Pt4Pd3Al (No. 139) was studied in AM05, where its mean atomic volume equals 14.5 Å³/atom.
HfZrMo4 (No. 216) was studied in AM05, where its mean atomic volume equals 17.6 Å³/atom.
Within r2SCAN meta-GGA, PbTiO3 (P21/m) is found to have a mean atomic volume of 15.3 Å³/atom. In experiments on PbTiO3 (P4mm), the volume is 12.66 Å³/atom (90 K, diffraction).
Within r2SCAN meta-GGA, RuAsO4 (No. 109) is found to have a mean atomic volume of 10.1 Å³/atom.
Sb3Al2PAs4 (No. 160) was studied in DFT (PBEsol), where its mean atomic volume equals 27.5 Å³/atom.
Ga2SbSe4 (I4/m) was studied in DFT (PBEsol), where its mean atomic volume equals 25.0 Å³/atom.
Li4TiS4 (No. 121) was studied in PBEsol+SOC, where its mean atomic volume equals 20.0 Å³/atom.
ScPdGa5 (No. 123) was studied in WC, where its mean atomic volume equals 17.0 Å³/atom.
gamma-GaSe (R3m) (-0.8% uniaxial strain along [11-20]) was studied in PET-MAD-S 1.6+D3(BJ) (machine-learned potential), where its mean atomic volume equals 24.3 Å³/atom. When unstrained GaSe (P63/mmc) is measured, the volume is 24.24 Å³/atom (diffraction).
Within MS-B86bl, Ti2WAl5 (No. 25) is found to have a mean atomic volume of 15.7 Å³/atom.
Within r2SCAN meta-GGA, Pb2Sn2SSe3 (No. 25) (uniaxial strain ε = +1.5% along [010]) is found to have a mean atomic volume of 28.4 Å³/atom.
ScGaAlN3 (Imm2) (+1.5% uniaxial strain along [010]) was studied in PET-OMat-S (machine-learned potential), where its mean atomic volume equals 10.1 Å³/atom.